DFT results

tin silicide (SnSi7) in Amm2, #38 by HSE06 → computed minimum direct band gap 0.877 eV
w-boron nitride in P6_3mc, #186, (0001) in-plane biaxial strain of +2.4% by HSE06 → computed minimum direct band gap 9.508 eV; vs measured: BN (hexagonal (layered), P63/mmc): smallest direct gap 6.42 eV (film, 300 K, photocurrent excitation spectroscopy)
2H-LiNbS2 by GW (G0W0 from PBE) → computed minimum direct band gap 1.965 eV
Cd3P2 in Ia-3 by r2SCAN → computed minimum direct band gap 0.477 eV; vs measured: Cd3P2 (tetragonal, P42/nmc): band gap 0.55 eV
CdSeO4 in Cmcm, on the lattice of MgSeO4 by HSE06 → computed minimum direct band gap 4.419 eV
FeSeS in Pmn2_1, #31, (100) in-plane biaxial strain of -2.4% by TPSS → computed minimum direct band gap 1.347 eV
calcium niobium oxide (Ca4Nb2O9) in P-3m1, #164, at the lattice parameters of Sr4Nb2O9 by AM05 → computed minimum direct band gap 2.985 eV
TlInSeTe in Ima2, #46, (010) in-plane biaxial strain of +2% by HSE06@PBE → computed minimum direct band gap 0.871 eV